Calculated properties

crystal & space group & case & theory & remark & m$_h$* (harmonic average over directions) [mₑ] & experimental value \\
\hline
hexagonal MoS$_2$ (molybdenum disulfide) & P$\bar{6}$m2 & under an applied pressure of 2 GPa & LDA & - & 0.734 & MoS2 (2H, P63/mmc) at ambient pressure: hole mass = 0.8 m_e (in the basal plane, 20 K, ARPES) \\
C10H8I2N2Pt & C2/c & at 0.5 GPa & r2SCAN+D3(BJ) & doubtful & 2.692 & - \\
La2AgAuO4 & P-1 & - & SCAN & doubtful & 0.846 & - \\
orthorhombic AgNaO$_2$ & Pmmm & - & PBEsol & doubtful: the gap is so narrow that the bands may be inverted & 1.854 & - \\